Simulation summary

Task: estimate the MACE-MPA-0 (machine-learned potential) result for ZnSe (+3% biaxial strain in the (001) plane).
Answer: volume 24.3 Å³ per atom
In the lab, unstrained ZnSe (F-43m) shows a volume of 22.55 Å³/atom (diffraction).

Q: What does PET-OMat-S (machine-learned potential) give for Ti<sub>2</sub>NbRu<sub>4</sub>Al (space group R-3m, #166) (-0.8% biaxial strain in the (11-20) plane)?
A: The volume is 14.6 Å³ per atom.

Q: What does MACE-MPA-0 (machine-learned potential) give for NbOsO<sub>4</sub> (space group Cmmm, #65) (+2% uniaxial strain along [100], other dimensions held)?
A: The energy relative to the unstrained cell is 4.432 meV/atom and the uniaxial stress, positive in tension is 5.979 GPa.

Task: estimate the PBE result for TiVO<sub>4</sub> (space group Cmmm, #65) (+1.5% biaxial strain in the (100) plane, other dimensions held) (remark: doubtful).
Answer: energy relative to the unstrained cell 7.681 meV/atom

Task: estimate the r²SCAN+rVV10 result for In<sub>2</sub>AlAsSb<sub>2</sub> (space group P3m1, #156) (+3% biaxial strain in the (0001) plane).
Answer: energy relative to the unstrained cell 17.75 meV/atom and mean in-plane stress, positive in tension 2.979 GPa

Task: estimate the PBE result for AlAg (space group C2/m) (-1% biaxial strain in the (100) plane).
Answer: density of states within about 0.2 eV of the Fermi level 0.358 states/eV per atom, mean Fermi velocity 9.370 10⁵ m/s, energy relative to the unstrained cell 0.877 meV/atom and mean in-plane stress, positive in tension -0.903 GPa

Q: What does PBE give for BaCu<sub>2</sub>O<sub>2</sub> (space group I4<sub>1</sub>/amd, #141) (-4.5% biaxial strain in the (100) plane, other dimensions held) (remark: doubtful)?
A: The mean in-plane stress, positive in tension is -11.33 GPa.

Q: What does PW91 give for Sc<sub>2</sub>GaAlO<sub>6</sub> (space group Cm, #8) (remark: doubtful: it includes the strain energy of another functional's geometry)?
A: The formation energy is -2.92 eV per atom.

Task: estimate the PBE result for In<sub>2</sub>SbAs (space group P-4m2, #115) (+1.5% uniaxial strain along [001]) (remark: without LO-TO splitting).
Answer: highest zone-center phonon 192 cm⁻¹

Q: What does LAK give for Mn<sub>3</sub>SSe<sub>2</sub> (space group C2/m, #12) (+4.5% biaxial strain in the (010) plane, other dimensions held)?
A: The calculated band gap is 1.68 eV.

Q: What does PET-MAD-S 1.6 (machine-learned potential) give for PdNiSi<sub>2</sub> (space group Pmn2<sub>1</sub>, #31) (-2% biaxial strain in the (100) plane)?
A: The volume is 13.3 Å³ per atom.

Task: estimate the PBE result for TaRu (space group P4/mmm, #123).
Answer: volume 16.0 Å³ per atom
Experimentally, it has a volume of 15.37 Å³/atom (diffraction).

Q: What does PBEsol give for V (space group Im-3m) (at 5 GPa)?
A: The volume is 12.7 Å³ per atom.
In experiments on V (Im-3m) at ambient pressure, the volume is 13.83 Å³/atom (298 K, diffraction).

Q: What does PBEsol give for CaLa<sub>3</sub>In<sub>4</sub> (space group I4mm, #107)?
A: The density of states at the Fermi level is 0.951 states/eV per atom.

Q: What does PBE+SOC give for KCl?
A: The calculated band gap is 5.23 eV.
Experiment gives it a band gap of 8.5 eV (rock-salt, approximate).

Q: What does PBE give for AuZn (space group P63/mmc) (on the lattice of AuSn)?
A: The density of states within about 0.2 eV of the Fermi level is 0.249 states/eV per atom.

Task: estimate the PBE result for PbHfO3 (space group Pbam) (+1% uniaxial strain along [010], other dimensions held).
Answer: electron effective mass 0.35 electron masses

Task: estimate the PBE result for a nanosheet of SnBi<sub>2</sub>Te<sub>4</sub> (on the lattice of GeBi2Te4).
Answer: electron affinity 4.15 eV

Q: What does PBEsol+SOC give for NbMo<sub>2</sub> (space group P-3m1, #164) (+3.6% biaxial strain in the (0001) plane)?
A: The density of states within about 0.2 eV of the Fermi level is 0.586 states/eV per atom and the mean Fermi velocity is 7.053 10⁵ m/s.

Task: estimate the PBE+D3(BJ) result for Bi<sub>2</sub>Sb<sub>2</sub>Se<sub>3</sub>Te<sub>3</sub> (space group R3m, #160) (+2% uniaxial strain along [11-20]).
Answer: lattice constant c 57.80 Å, density 7.103 g/cm³, mean distance to the nearest neighbour 2.980 Å, shortest distance from Sb to its first shell of neighbours 2.979 Å, longest distance from Sb to its first shell of neighbours 3.030 Å and mean transverse strain -0.674 %

Task: estimate the r²SCAN result for W<sub>3</sub>Ti<sub>4</sub>MoSi<sub>8</sub> (space group Pm, #6) (+0.8% biaxial strain in the (010) plane).
Answer: volume 14.4 Å³ per atom

Task: estimate the r²SCAN+D4 result for InAlSe<sub>3</sub> (space group Cm, #8) (remark: doubtful).
Answer: hole mass (harmonic mean over directions) 0.590 m_e

Task: estimate the r²SCAN result for Cu<sub>3</sub>GaN (space group Pm-3m, #221).
Answer: volume 12.3 Å³ per atom

Q: What does SCAN give for Pb<sub>2</sub>TiCrO<sub>6</sub> (space group P4/mmm, #123)?
A: The magnetic moment is 0.20 μB per atom.

Task: estimate the PBEsol result for a nanosheet of NiO.
Answer: mean distance to the nearest neighbour 1.887 Å, height between the outermost atoms 0.039 Å, lattice constant a 3.774 Å and mean distance from the Ni site to its 4 nearest neighbours 1.887 Å

Task: estimate the PBE result for MgZn<sub>4</sub>O<sub>5</sub> (space group P6<sub>3</sub>mc, #186).
Answer: hole mass (harmonic mean over directions) 0.857 m_e

Task: estimate the r²SCAN result for HgZnSe2 (space group P63mc).
Answer: volume 26.0 Å³ per atom

Task: estimate the PET-OMat-S (machine-learned potential) result for bismuth titanium aluminum oxide (Bi₂TiAlO₆) (space group R3).
Answer: shear modulus (Hill average) 42.93 GPa, Young's modulus (Hill average) 113.9 GPa, elastic constant C11 211.1 GPa, elastic constant C12 119.9 GPa, elastic constant C13 65.32 GPa and elastic constant C33 124.3 GPa

Task: estimate the optB88-vdW result for 3R-WS2 (space group R3m).
Answer: elastic constant C33 52.06 GPa, elastic constant C44 15.23 GPa and Poisson's ratio (Hill average) 0.230

Q: What does PET-OMat-S (machine-learned potential) give for a sheet of NiBr2 (+1% uniaxial strain in its plane, at right angles to a shortest lattice vector)?
A: The energy relative to the unstrained cell is 0.555 meV/atom and the uniaxial stress, positive in tension is 0.443 N/m.

Q: What does PBE give for SrZrNi<sub>2</sub>Ga<sub>2</sub> (space group Imm2, #44) (at 0.5 GPa)?
A: The lattice constant a is 3.877 Å, the lattice constant b is 8.060 Å, the lattice constant c is 7.335 Å, the density is 6.312 g/cm³, the mean distance to the nearest neighbour is 2.589 Å and the mean distance from the Ni site to its 2 nearest neighbours is 2.470 Å.

Q: What does PBEsol+D3(BJ) give for Au<sub>2</sub>BrCl (space group I4<sub>1</sub>md, #109)?
A: The calculated band gap is 1.73 eV.